Calculated properties

## hexagonal Sb2Te
DFT (LDA) results
remark: doubtful
mean density of states in a window of roughly ±0.4 eV centred on E_F: 0.160 states/eV per atom

## In4Al3P6As (R3m), Sn substituting for In (site 1 of 4), 1 in 12
DFT-PBEsol results
ΔE_sub: 1.10 eV

## orthorhombic FeNiB (Pnma), substitutional carbon on the boron site, site fraction 1/8
DFT (LDA) results
mean density of states in a window of roughly ±0.4 eV centred on E_F: 0.672 states/eV per atom
spin polarization near E_F: -43.91 %
total spin moment m_s of the cell: 18.7 Bohr magnetons
maximum site-projected spin moment: 2.240 Bohr magnetons

## tetragonal SrMg2InGe (I4mm), substitutional lead on the magnesium site, site fraction 1/10
DFT-PBEsol results
ΔE_sub: 0.82 eV

## orthorhombic CaMgGe (0 0 1) (Pnma), t_film = 8.3 Å
DFT (r2SCAN) results
theoretical E_g (direct): 0.218 eV

## KPrTe2 (R-3m)
PET-OMat-S (machine-learned potential) results
cell volume per atom: 38.8 Å³/atom
experimental value: volume 37.21 Å³/atom (diffraction)

## PdAl2 (Fm-3m), (110) surface, 18.7 Å film
DFT (r2SCAN) results
mean nearest-neighbour distance: 2.527 angstrom
extent of the slab's atomic coordinates along the surface normal: 16.59 angstrom
smallest interatomic separation: 2.476 angstrom

## cubic Ca3Ni4Si4 (I-43m), neutral calcium vacancy, simulation box of 33 atoms
rMS-RPBEl results
mean density of states in a window of roughly ±0.4 eV centred on E_F: 0.510 states/eV per atom

## hexagonal HfAuIn (P-6m2), substitutional nickel on the gold site, site fraction 1/12
DFT-PBEsol results
remark: doubtful
ΔE_sub: 0.35 eV

## Be12Nb (I4/mmm), neutral Be-on-Nb antisite, 52-atom cell
hybrid DFT (HSE06) results
mean density of states in a window of roughly ±0.4 eV centred on E_F: 0.141 states/eV per atom

## face-centered cubic elemental silver
PET-OMat-S (machine-learned potential) results
cell volume per atom: 17.9 Å³/atom
experimental value: volume 17.06 Å³/atom (diffraction)

## orthorhombic InAl2As3 (1 1 0) (Cmc21), t_film = 12.3 Å
DFT-PBEsol results
γ_surf: 0.63 J m⁻²

## chalcopyrite magnesium silicon arsenide, substitutional manganese on the silicon site, site fraction 1/8
hybrid DFT (HSE06) results
theoretical widest band gap in the vicinity of the Fermi level: 1.137 eV
theoretical energy separation between the highest filled and lowest empty states: 0.000 eV
total spin moment m_s of the cell: 3 Bohr magnetons
maximum site-projected spin moment: 3.933 Bohr magnetons
experimental value: undoped MgSiAs2 (I-42d): band gap 1.83 eV

## trigonal ordered CdS0.75Se0.25 (P3m1), neutral cadmium vacancy (site 2 of 4), simulation box of 32 atoms
DFT-PBEsol results
theoretical widest band gap in the vicinity of the Fermi level: 0.957 eV
theoretical energy separation between the highest filled and lowest empty states: 0.000 eV

## Sr2ScSbO6 (P21/c), (010) surface, 5.7 Å film
HSE12s results
EA: 1.91 eV

## Na2LiIrCl6 (R3), neutral Cl vacancy (site 1 of 2), 40-atom cell
DFT (r2SCAN) results
total spin moment m_s of the cell: 1 Bohr magnetons
maximum site-projected spin moment: 0.592 Bohr magnetons

## tetragonal La5PSe4 (I4/mmm), neutral lanthanum vacancy (next to 1 P and 5 Se), 30-atom cell, μ_i = μ_i(pure element)
hybrid DFT (HSE06) results
remark: doubtful: it includes the strain energy of another functional's geometry
energy of formation: 2.68 eV

## TiSbSe4, neutral selenium vacancy (next to 2 Sb and 1 Ti) in a sheet, 36-atom cell, μ_i = μ_i(pure element)
DFT-PBEsol results
energy of formation: 0.37 eV

## SnGe4Se2Te3 (R3m), Bi substituting for Se (site 1 of 2), 1 in 8
DFT (r2SCAN) results
a-axis length: 4.131 angstrom
unit cell dimension c: 55.38 angstrom
average bond length at the dopant site (6 nearest neighbors): 2.981 angstrom
volume change per atom: 0.408 %

## TaVWSi6 (Fmm2)
PET-OMAD-S (machine-learned potential) results
frequency of the lowest Γ-point optical mode (negative values denote imaginary frequencies): 127.1 1/cm

## tetragonal Mg14InSn (P4/mmm), substitutional cadmium on the magnesium site (site 2 of 5), site fraction 1/28
HSEsol results
mean density of states in a window of roughly ±0.4 eV centred on E_F: 0.345 states/eV per atom

## orthorhombic Nb3AgHg (Fmm2)
DFT-PBEsol results
mean density of states in a window of roughly ±0.4 eV centred on E_F: 0.599 states/eV per atom
Hill-averaged shear modulus G_H: 57.26 GPa
polycrystalline Young's modulus (Hill): 152.9 GPa
Nb3Ag2–Nb3Hg2 mixing energy (I4/mmm endmembers as reference): -23.66 meV/atom
Poisson's ratio ν_H in the Hill approximation: 0.335
longitudinal wave velocity of the polycrystalline aggregate: 4.590 km/s

## monoclinic ordered Hf0.25Ti0.75Zr2N (C2/m)
DFT (r2SCAN) results
mass per unit volume: 6.675 g cm⁻³
mean nearest-neighbour distance: 2.160 angstrom
a-axis length: 10.83 angstrom
b lattice parameter: 9.940 angstrom
unit cell dimension c: 5.331 angstrom
lattice angle β of the conventional cell: 106.1 degrees

## trigonal MgSc2SnO6 (10-10) (P-3m1), t_film = 5.8 Å
r2SCAN+D3(BJ)-ATM results
γ_surf: 1.03 J m⁻²